Simulation summary

GW (G0W0@PBEsol) predicts that ZrPN3 (space group No. 38) (on the lattice of TiPN3) has a computed energy band gap of 1.99 eV.
GW (G0W0@PBE) predicts that wurtzite beryllium sulfide (space group No. 186) has a computed energy band gap of 5.03 eV. Measurements on BeS (F-43m) find a band gap of 5.5 eV.
HSE06@PBE predicts that InGa3Al2P2As4 (space group No. 1) (+2% uniaxial strain along [100], other dimensions held) has a computed energy band gap of 1.66 eV.
GW (G0W0@PBEsol) predicts that FeSeS (space group No. 31) (+2.4% biaxial strain in the (100) plane) has a computed energy band gap of 0.66 eV.
DFT (PBE) gives Ge2ZrTiO6 (space group Pmm2) (at 12 GPa) a computed energy band gap of 1.37 eV.
GW (G0W0@PBE) gives InAlN2 (space group No. 156) (on the lattice of GaAlN2) a computed energy band gap of 1.78 eV. When Al0.5In0.5N (alloy, wurtzite, P63mc) is measured, the optical gap is 2.56 eV (film, sputtered on sapphire, degenerate n-type 10^20-10^21 cm-3, Burstein-Moss shifted).
PBE+D4 gives KSe3I (space group No. 160) a computed energy band gap of 0.82 eV.
HSE06@PBE gives K2Zn3P2Br2 (space group Ima2) (+1.5% shear strain between [001] and [100]) a computed energy band gap of 2.95 eV.
GW (G0W0@PBE) predicts that cuprous oxide (space group No. 224) has a computed energy band gap of 1.01 eV. Experimentally, it has a band gap of 2.17 eV (cuprite, single crystal, 1.2 K, optical absorption).
mBJ gives gallium arsenide (+2% uniaxial strain along [110]) a computed energy band gap of 0.98 eV. In the lab, unstrained GaAs (F-43m) shows a band gap of 1.4 eV (300 K).
r2SCAN meta-GGA predicts that BAlAsSb (space group No. 160) has a computed energy band gap of 0.88 eV.
HSE06 hybrid DFT predicts that platinum(II) sulfide (space group No. 84) has a computed energy band gap of 1.20 eV. Experiment gives PtS (P42/mmc) an optical gap of 0.8 eV (298 K).
DFT (PBE) predicts that nickel gallate (space group No. 160) (+1.5% uniaxial strain along [0001]) has a computed energy band gap of 0.00 eV. When NiGa2O4 (alloy, Fd-3m) is measured, the band gap is 3.8 eV (film, spectroscopic ellipsometry).
HSE06@PBE predicts that Ga4AlSb5 (space group No. 82) has a computed energy band gap of 0.99 eV. Experiment gives Al0.2Ga0.8Sb (alloy, F-43m) a band gap of 0.94 eV (300 K, cast ingot, p-type 8.6e17 to 2.8e18 cm-3, optical).
DFT-LDA predicts that Sr3CrN3 (space group No. 176) (at 5 GPa) has a computed energy band gap of 0.00 eV.
HSEsol gives hafnium silicate (space group No. 44) (on the lattice of GeSiO4) a computed energy band gap of 6.00 eV. Experiment gives unstrained HfSiO4 (amorphous) a band gap of 6.0 eV.
HSE06@PBE gives Mg2Cd2SSeTe2 (space group No. 25) a computed energy band gap of 1.84 eV.
HSE06 hybrid DFT gives GaZnInO4 (space group No. 160) (at 7.5 GPa) a computed energy band gap of 3.18 eV. Measurements on GaZnInO4 (phase not stated) at ambient pressure find a band gap of 3.4 eV.
PBE0@PBE predicts that a sheet of Sn2PtSSe5 (+3% biaxial strain in its plane) has a computed energy band gap of 2.47 eV.
GFN1-xTB (tight binding) predicts that AlB3P4 (space group No. 215) (+4.5% uniaxial strain along [111], other dimensions held) has a computed energy band gap of 0.25 eV.
DFT-LDA gives Mg6CdZnSe8 (space group No. 65) (-1% biaxial strain in the (100) plane) a computed energy band gap of 0.24 eV.
MS2 predicts that Ni2AgSn (space group Fm-3m) (-1.5% uniaxial strain along [111]) has a computed energy band gap of 0.00 eV.
HSE06@PBE gives Al3N2P (space group No. 38) a computed energy band gap of 1.52 eV.
DFT (PBEsol) predicts that AuInSe2 (space group No. 115) has a computed energy band gap of 0.00 eV.
HSE06 hybrid DFT predicts that ScGa2AlN4 (space group P-42m) has a computed energy band gap of 3.87 eV.
HSE06@PBE predicts that a free-standing 2D crystal of MoSSe (+2% biaxial strain in its plane) has a computed energy band gap of 1.69 eV.
HSEsol gives alpha-silicon nitride a computed energy band gap of 5.96 eV. In the lab, Si3N4 (P31c) shows an optical gap of 5.6 eV (powder, diffuse reflectance edge).
HSE06@PBE gives β-gallium(II) sulfide (+4.5% biaxial strain in the (0001) plane, other dimensions held) a computed energy band gap of 1.58 eV. When unstrained GaS (hexagonal, P63/mmc) is measured, the band gap is 2.59 eV (indirect).
DFT (PBE) gives In2Ga2P3Sb (space group No. 38) (+3% biaxial strain in the (010) plane) a computed energy band gap of 0.00 eV.
rVV10 predicts that alpha-tin selenide (+3.6% shear strain between [001] and [100]) (remark: doubtful) has a computed energy band gap of 0.72 eV. In the lab, unstrained SnSe (Pnma) shows a band gap of 0.88 eV (polycrystal, 95% dense, UV-Vis-NIR reflectance).
GW (G0W0@PBE) predicts that Zr2Fe2AsI (space group No. 160) (at 5 GPa) has a computed energy band gap of 0.51 eV.
HSE06@PBE gives Cd2ZnTe3 (space group No. 8) (+1% uniaxial strain along [001], other dimensions held) a computed energy band gap of 1.26 eV.